Calculations on BaPbAsCl in Pmm2 (in the BaPbPCl lattice) with BEEF-vdW yield a DOS within ~0.2 eV of E_F of 0.205 states/eV per atom. With GGA-PBEsol, we obtain for Fe4CoNi2 in Fmm2 (+1% biaxial strain parallel to (001)) a maximum first-shell Co–neighbour separation r_max of 2.444 Å and a (001) out-of-plane strain of -0.771 %. Calculations on ZnP2 in R3m with PET-OMAD-S (machine-learned potential) yield a cell volume per atom of 16 Å³ per atom. When ZnP2 (P43212) is measured, the volume is 19.82 Å³/atom (diffraction). Calculations on Ca4ZnCu5In2 in Amm2 with GGA-PBEsol yield a cell volume per atom of 19 Å³ per atom. With HSE, we obtain for Mg2Zn3Se3Te2 in Cm a cell volume per atom of 27 Å³ per atom. Calculations on Rh6PdCu in C2/m (C2/m site ordering, fraction of unlike pairs = 50%) with OFR2 yield a calculated E_g of 0.0 eV. With SCAN, we obtain for ThTeF2 in Pmmn (remark: doubtful) a harmonic mean of the directional hole effective masses of 0.467 m0. Calculations on SrAg2Sn2 in Pmmn with r²SCAN+SOC yield a cell volume per atom of 25 Å³ per atom. In experiments on SrAg2Sn2 (I4/mmm), the volume is 25.58 Å³/atom (diffraction).